Calculated properties

At the r2SCAN meta-GGA level, rock salt barium selenide (remark: without LO-TO splitting) shows a highest zone-center phonon of 107 cm⁻¹. Experiment gives it a highest zone-centre phonon of 100 cm⁻¹ (infrared reflection TO mode).

At the GGA-PBE level, Mg4Sb2BrCl (P2/m, No. 10) (cell parameters taken from Mg4As2BrCl) shows a mean distance to the nearest neighbour of 2.775 Å and a mean distance from the Sb site to its 6 nearest neighbours of 2.738 Å.